CaMg2La (Fm-3m); BLYP; cell volume per atom: 32 Å³ per atom
Al3Ga2Mg3Pd (#189); PBEsol; room-temperature resistivity: 11 micro-ohm cm
AlCu2Ni (#119); r2SCAN; heat of formation: -0.3 eV atom⁻¹
CsAlH4 (cesium alanate) (#216); SCAN+rVV10 (remark: doubtful); direction-averaged hole mass mh (harmonic mean): 1.557 m0
BaRh2Ga (R-3m); HSE06; N(E) within ~0.2 eV of EF: 0.452 states/eV per atom; mean magnitude of the group velocity on the Fermi surface: 5.403 10⁵ m/s
InMnSn (#107); HSE06 (remark: doubtful: the cell is unstable against strain in DFT); elastic stiffness coefficient c11: 81.14 GPa; elastic stiffness coefficient c12: 29.00 GPa; elastic stiffness coefficient c13: 39.89 GPa; elastic stiffness coefficient c33: 58.73 GPa; elastic stiffness coefficient c44: -105.0 GPa
rock salt zinc oxide (#225); SCAN; theoretical direct gap Eg,dir: 2.990 eV [expt.: ZnO (P63mc): band gap 3.24 eV (powder, diffuse reflectance)]
Ba3La3O9Y (#146); PBEsol; cell volume per atom: 19 Å³ per atom
Al2S3 (C2/m), -1% biaxial strain in the (001) plane; rVV10; cell volume per atom: 22 Å³ per atom
A15 GeMo3 (#223); PBEsol; heat of formation: -0.2 eV atom⁻¹ [expt.: formation enthalpy -21 kJ/mol]
CuNb (#63); r2SCAN; theoretical bandgap energy: 0.0 eV
Ca4B2O6BrCl (P3m1); MACE-MPA-0+D3(BJ) (machine-learned potential); cell volume per atom: 15 Å³ per atom